## layered hexagonal AlN in P63/mmc
PET-MAD-S 1.6 (machine-learned potential) results
volume: 9.8 Å³/atom
lab value: AlN (P63mc): volume = 10.43 Å³/atom (diffraction)